DFT results

Within PBE, famatinite Cu3SbS4 (space group I-42m) is found to have a formation enthalpy of -0.23 eV per atom. Experiment gives Cu3SbS4 (I-42m) a formation enthalpy of -248 kJ/mol, or -0.321 eV/atom (powder, 298 K, EMF).

Zn2HfTiN4 (space group Pm) was studied in HSE06, where its net magnetic moment μ equals 0.00 μB per atom.

GaAlO3 (space group R-3) was studied in HSE06, where its calculated direct gap Eg^dir equals 6.18 eV. Experimentally, GaAlO3 (alloy, R-3c) has a band gap of 6.45 eV (film, XPS energy-loss onset).

NaMnCrF6 (space group R3) was studied in PBE, where its density ρ equals 3.27 g/cc, its energy relative to competing phases equals 28 meV per atom and its cohesive energy equals 4.37 eV per atom. Experiment gives NaMnCrF6 (P321) a density of 3.52 g/cm³ (single crystal).

K2CoMnO4 (space group I-4) was studied in r2SCAN, where its net magnetic moment μ equals 0.00 μB per atom.

Within r2SCAN+rVV10, ThI2Br2 (space group P4bm) is found to have a density ρ of 6.02 g/cc, an energy relative to competing phases of 69 meV per atom and a cohesive energy of 4.06 eV per atom.

Within r2SCAN linear response, Monte Carlo, infinite-layer LaNiO2 is found to have an AFM transition temperature T_N from linear-response Jij of 248 K.

AgCoF5 (space group C2/c) was studied in r2SCAN, where its density ρ equals 4.54 g/cc, its energy relative to competing phases equals 0 meV per atom and its cohesive energy equals 3.52 eV per atom.